Simulation summary

| Crystal | Symmetry | Method | Volume [A^3/atom] | experiment |
|---|---|---|---|---|
| La2LuZr4S10 | Cm | r²SCAN | 21.5 | - |
| Li4Mg2GeSi3Te4S8 | P1 | r2SCANh | 24.1 | - |
| Li2ScSiN3 | C2/m | r²SCAN | 10.1 | - |
| Ba2Sc8Ir5Cu3 | I4/mmm | PBEsol | 20.0 | - |
| Sb7Te | R3m | r2SCAN+rVV10 | 30.5 | - |
| PdPtZnPb | Cmcm | r²SCAN | 17.6 | - |
| W33C46 | P321 | r²SCAN | 9.7 | - |
| Rb4Nb12O19 | I4/mmm | r²SCAN | 13.8 | - |
| LiGaSe2 | P2/m | r2SCAN+rVV10 | 23.5 | LiGaSe2 (Pna21): volume 22.98 Å³/atom (diffraction) |
| La2Si2O7 | C2/m | r²SCAN | 14.7 | La2Si2O7 (P-1): volume 13.17 Å³/atom (diffraction) |
| TaW2Pt2 | P4/mmm | r²SCAN | 16.1 | - |
| KMgAl3TiSi2O12 | C2 | r²SCAN | 12.1 | - |
| NaWS4 | P2 | r2SCAN+rVV10 | 22.3 | - |
| Cs4TaAsS3 | P1 | HSE06+D3 | 34.9 | - |
| La2TeS2 | P-3m1 | r2SCAN+rVV10 | 30.1 | - |
| PdBi2 | Pnnm | r²SCAN | 26.7 | PdBi2 (I4/mmm): volume 24.46 Å³/atom (diffraction) |
| Pt2SiP2Se | Pca21 | r2SCAN+rVV10 | 16.5 | - |
| CaBi2S4 | R-3m | HSE06 | 27.6 | - |
| Sc4Hf4C7 | P2/m | r²SCAN | 13.6 | - |
| Na4CuCl5 | P21/m | r2SCANh | 22.4 | - |
| L12 TmPt3 | - | r²SCAN | 16.7 | volume 16.48 Å³/atom (diffraction) |
| NiGe2 | Cmcm | r²SCAN | 17.9 | - |
| NdZnAsO | R-3m | r²SCAN | 18.8 | - |
| Mg7Cd3Zn2As8 | Pmm2 | r2SCANh | 23.6 | - |
| BiCu23GaAs6PS32 | Cm | r2SCANh | 18.4 | - |
| LaCeN2 | R-3m | r²SCAN | 17.4 | - |
| LiCdGaS3 | Pnnm | r2SCAN+rVV10 | 21.1 | - |
| NiGaGe | F-43m | r²SCAN | 14.8 | - |
| SrAgCuSiTe4 | I-4 | r²SCAN | 30.1 | - |
| BaBeSiO2F4 | P21 | r²SCAN | 14.5 | - |
| Ta3Re3N | Fd-3m | r²SCAN | 14.8 | - |
| Ge2TeSe | R3m | r2SCAN+rVV10 | 26.0 | - |